DFT results

Calculations on InNaFr2F6 [Fm-3m] with DFT-PBEsol yield a softest optical mode frequency at q = 0 (negative if unstable) of 56.99 1/cm, a relative permittivity ε_r (electronic contribution, averaged over directions) of 2.508, a zero-frequency electronic refractive index (directional average) of 1.584 and a double refraction (n_e − n_o) of 0.000. Calculations on Au2CaSrAs2 [Imm2] with DFT (LDA) (remark: doubtful: it includes the strain energy of another functional's geometry) yield a ΔE_mix vs. P63/mmc SrAuAs and P63/mmc CaAuAs of 8.948 meV atom⁻¹. With DFT-r2SCAN, we obtain for B4CO4 [I-4] a mean atomic volume of 7 Å³/atom. With DFT-r2SCAN, we obtain for GaZnSrN [P4/nmm] a basal-plane ρ_e-ph at 300 K of 11.32 micro-ohm cm, a c-axis electron-phonon resistivity at 300 K of 84.44 micro-ohm cm, an electron-phonon coupling strength λ of 0.414 and an electron mean free path at 300 K of 10.14 nm. Calculations on AuAgBa2 [P3m1] with SG4 (remark: doubtful: it includes the strain energy of another functional's geometry) yield a formation energy of -0.2 eV per atom. With PET-OMAD-S+D3(BJ) (machine-learned potential), we obtain for GaAl2P3 [P3m1] (+1% uniaxial strain along [0001]) a mean atomic volume of 20 Å³/atom. Calculations on Hg2Be2SSe3 [P3m1] with PET-OMAD-S (machine-learned potential) yield a mean atomic volume of 22 Å³/atom. Calculations on NbAlSr2O6 [Fm-3m] with DFT-r2SCAN yield an a-axis lattice constant of 7.787 Å, a crystallographic density D_x of 5.501 g cm⁻³, an avg. NN distance r_NN of 2.087 Å, a distance from strontium to the closest atom in its first coordination shell of 2.753 Å and a maximum first-shell bond length around strontium of 2.753 Å. In the lab, it shows a = 7.786 Å (experimental cell edge). Calculations on Mo3Al [Cmcm] with SevenNet-l3i5 (machine-learned potential) yield a G_VRH of 53.39 GPa, an E_VRH of 148.3 GPa, a Poisson's ratio (Hill) of 0.389, a longitudinal sound velocity v_l (polycrystalline) of 5.928 km s⁻¹, an isotropic aggregate V_S of 2.528 km s⁻¹ and a θ_D from elastic constants of 340.1 K. With DFT-r2SCAN, we obtain for Hf2ZrIr6Pt3 [C2/m] (-1.5% biaxial strain in the (001) plane) an a-axis lattice constant of 9.501 Å, a b lattice parameter of 5.555 Å, a c-axis lattice parameter of 6.918 Å, a crystallographic density D_x of 19.89 g cm⁻³, an avg. NN distance r_NN of 2.750 Å and a distance from zirconium to the closest atom in its first coordination shell of 2.751 Å. With PET-OMat-S (machine-learned potential), we obtain for ScInAl2N4 [C2/m] (+1.6% biaxial strain in the (100) plane) a mean atomic volume of 11 Å³/atom. With HISS+SOC, we obtain for Ag4NaCl5 [I4/mmm] (-0.75% [001] uniaxial strain) a mean atomic volume of 22 Å³/atom.